First-principles data

Crystal, Space group, System, Method, Calculated Eg [eV], experiment
TaSeS, P-3m1, -, HSE06+D3(BJ), 0.00, "TaSeS (phase not stated): band gap = 0 eV (a metal, no gap)"
L10 FeNi, P4/mmm, -, HSE03, 0.00, -
SnSrO₃, No. 74, "+3.6% uniaxial deformation along [010], cell otherwise fixed", LDA (VWN), 1.47, "unstrained SnSrO3 (orthorhombic perovskite, Pnma): band gap = 4.27 eV (indirect)"
ZnMgCd₆S₆Se₂, No. 42, +3.6% (010) biaxial strain, AK13, 2.35, -
PtNi₂Ti, No. 123, -, HSE06, 0.00, -
SnGe₄C, No. 8, uniaxial strain ε = -0.5% along [001], r2SCAN, 0.00, -
Y₂SSe₂, No. 12, -, evGW@r2SCAN, 2.95, -
In4GaN5, R-3m, -, HSE06, 1.23, "Ga0.2In0.8N (alloy, P63mc): band gap = 0.98 eV (film, 10 K, photoluminescence)"
Li₈AuCu, No. 88, +0.5% (001) biaxial strain, r2SCAN+SOC, 0.00, -
Zn2OCl2, Fddd, "+1.5% uniaxial strain along [001], other dimensions held", r2SCAN0, 4.95, -
Cu₄AgCo₃, No. 10, -, PBEsol, 0.00, -
In2Ga2NSb3, R-3m, -, HSE12s, 0.00, -
C₄H₆O₂S₂, No. 2, -, r2SCAN+D3(BJ), 2.72, -
Ir₂Ru₄Mn₃Hf₃, No. 123, -, PBEsol, 0.00, -
MgCu₂Cl₄, No. 39, -, PBEsol, 1.18, -
CuGaBaS₃, No. 63, -, PBEsol, 0.00, -